{"compound": "LiBiO3", "space_group": "R-3c", "method": "PBEsol", "volume [Å³/atom]": 12.0}
{"compound": "YCo5", "space_group": "P6/mmm", "system": "-1.5% biaxial strain in the (0001) plane, other dimensions held", "experiment": "unstrained YCo5 (CaCu5 type, P6/mmm): ordered moment 1.72 μB (for Co, 3g site, neutron diffraction)", "method": "PBEsol", "density of states within about 0.2 eV of the Fermi level [states/eV per atom]": 1.549, "spin polarisation near the Fermi level [%]": -73.01, "largest spin moment on one atom [μB]": 1.425, "energy relative to the unstrained cell [meV/atom]": 6.973, "mean in-plane stress, positive in tension [GPa]": -5.949}
{"compound": "ordered Cd0.5Hg0.5S0.5Se0.5", "space_group": "P3m1", "method": "Stillinger-Weber (force field)", "shear modulus (Hill average) [GPa]": 27.85, "Young's modulus (Hill average) [GPa]": 72.25, "elastic constant C11 [GPa]": 99.76, "elastic constant C12 [GPa]": 42.67, "elastic constant C13 [GPa]": 36.98, "elastic constant C33 [GPa]": 101.1}
{"compound": "Hf1 O4 Si1", "space_group": "P2", "system": "-1.5% strain applied along the [010] axis", "method": "r2SCAN", "energy relative to the unstrained cell [meV/atom]": 0.796, "uniaxial stress, positive in tension [GPa]": -0.842}
{"compound": "Co2Pd3Ni3Ge8", "space_group": "Pm", "system": "-0.8% biaxial strain in the (100) plane", "method": "SevenNet-0 (machine-learned potential)", "energy relative to the unstrained cell [meV/atom]": 0.468, "mean in-plane stress, positive in tension [GPa]": -0.641}
{"compound": "ordered Mg0.25Cd0.5Zn0.25O", "space_group": "P3m1", "system": "-1.5% isotropic strain within the (11-20) plane", "method": "PBE", "strain normal to the (11-20) plane [%]": 1.871}
{"compound": "Fe1 Ni2 Pt1", "space_group": "Pmmm", "system": "-2.4% isotropic strain within the (001) plane", "method": "LDA", "calculated band gap [eV]": 0.00}
{"compound": "alpha-quartz SiO2", "space_group": "P3221", "system": "+2.4% biaxial strain in the (10-10) plane", "experiment": "unstrained SiO2 (P42/mnm): optical gap 8.75 eV (single crystal, 290 K, optical absorption threshold)", "method": "vdW-DF-cx", "calculated smallest direct gap [eV]": 5.824}
{"compound": "hexagonal Na3Sb", "space_group": "P63/mmc", "system": "+1.6% biaxial strain in the (0001) plane", "method": "PET-OMAD-S (machine-learned potential)", "energy relative to the unstrained cell [meV/atom]": 2.402, "mean in-plane stress, positive in tension [GPa]": 0.806}
{"compound": "TiMoN", "space_group": "I-4m2", "system": "+2% uniaxial strain along [001]", "method": "PBEsol", "mean transverse strain [%]": -0.453}
{"compound": "Co3 Ru1 Si8", "space_group": "Cmmm", "system": "-0.75% isotropic strain within the (001) plane", "method": "PBEsol", "remark": "doubtful", "energy relative to the unstrained cell [meV/atom]": 1.223}
{"compound": "ordered W0.5Mo0.5S2", "system": "isolated sheet, under an in-plane biaxial strain of +1%", "method": "HSE06@PBE", "calculated band gap [eV]": 2.08}